Computed values

Within DFT-LDA, a neutral vacant Ti site in orthorhombic perovskite BaTiO$_3$ (under +2.4% of biaxial strain in the (001) plane, 30-atom cell) is found to have a M$_{tot}$ per cell of 3.968 Bohr magnetons and a maximum site-projected spin moment of 0.338 Bohr magnetons.
A neutral vacant In site in Ac$_3$In (space group P6$_3$/mmc, No. 194) (24-atom cell, Ac-rich) was studied in r2SCAN+D3(BJ), where its formation energy E$_f$ equals 2.30 eV.
Within DFT (PBE), GeSi$_2$N$_4$ (space group Pm, No. 6) is found to have a calculated largest energy gap near the Fermi level of 3.789 eV and a calculated energy gap between occupied and unoccupied states of 3.789 eV.
A free-standing 2D crystal of tetradymite-type Bi$_2$Se$_2$Te (2 layers) was studied in r2SCAN+D3(BJ), where its average nearest-neighbor distance equals 2.940 Å, its out-of-plane distance between the outermost atoms equals 17.23 Å and its mean interlayer distance equals 9.970 Å.
ordered Cd$_{0.5}$Mg$_{0.5}$S$_{0.75}$Se$_{0.25}$ (space group Pmm2, No. 25) was studied in HSE06 hybrid DFT, where its calculated largest energy gap near the Fermi level equals 2.840 eV and its calculated energy gap between occupied and unoccupied states equals 2.840 eV.
The (001) surface of rock-salt CdS (space group Fm-3m) (8.1 Å film) was studied in DFT (PBEsol), where its average nearest-neighbor distance equals 2.651 Å, its film thickness (nucleus to nucleus) equals 5.464 Å and its smallest interatomic separation equals 2.605 Å.
Within DFT (PBEsol), the (100) surface of Mn$_2$RuPtP$_2$ (space group Pmn2$_1$, No. 31) (5.4 Å film) is found to have a net magnetization of 1.12 Bohr magnetons per atom.
K$_9$Te$_3$HF$_2$ (space group P$\bar{3}$m1, No. 164) was studied in DFT (PBEsol), where its volume equals 28.7 Å3/atom.
The (11$\bar{2}$0) surface of layered hexagonal ScN (5.5 Å film) was studied in DFT (PBEsol), where its surface energy γ equals 1.56 J/m2.
Within PBE+D3(BJ), cubic BaSnO3 (space group Pm-3m) (remark: doubtful: the gap is so narrow that the bands may be crossed or inverted) is found to have a calculated bandgap of 0.08 eV. In experiments on it, the band gap is 2.95 eV (cubic perovskite, single crystal, optical transmission).
Within DFT (PBEsol), KFeSe$_2$ (space group C2/c, No. 15) is found to have a unit cell dimension a of 7.116 Å, a b of 11.52 Å and a lattice parameter c of 5.423 Å.
The (10$\bar{1}$1) surface of In (space group R$\bar{3}$m, No. 166) (5.8 Å film) was studied in r2SCAN+D3(BJ) (remark: doubtful), where its near-Fermi-level density of states (DOS, window half-width ≈ 0.2 eV) equals 0.623 states/eV per atom.